Computed values

formula  symmetry  system  method  result  expt.
TaTiS4  P-6m2  -  PBE+D3(BJ)  formation energy -1.21 eV per atom  -
ordered Mo0.75W0.25S1.25Se0.75  P3m1  biaxially strained by -1.6% in the (0001) plane  PBE+D3(BJ)  strain normal to the (0001) plane 0.576 %  -
rutile titania  P4_2/mnm  -  GGA-PBE  volume 10.7 Å³ per atom  volume 10.41 Å³/atom (diffraction)
WSSe  P3m1  -  PBE+D3(BJ)  lattice constant a 3.215 Å; lattice constant c 24.92 Å; density 8.779 g/cm³; mean distance to the nearest neighbour 2.462 Å; shortest distance from W to its first shell of neighbours 2.412 Å; longest distance from W to its first shell of neighbours 2.532 Å  -
Zr2Pd3AlCl2  I-4m2  lattice fixed to that of Ti2Pd3AlCl2  PBE+D3(BJ)  mean distance to the nearest neighbour 2.536 Å; mean distance from the Zr site to its 6 nearest neighbours 2.655 Å  -
Al5P3As2  Cm  -  PBE+D3(BJ)  hole mass (harmonic mean over directions) 0.311 m_e  -
Hf3TiAlSi3  Pm  -  PET-OMAD-S (machine-learned potential)  lowest optical phonon at the zone centre (negative if imaginary) 101.5 cm⁻¹  -
indium monosulfide  P-6m2  -  PBE+D3(BJ)  volume 26.2 Å³ per atom  InS (Pnnm): volume 23.29 Å³/atom (diffraction)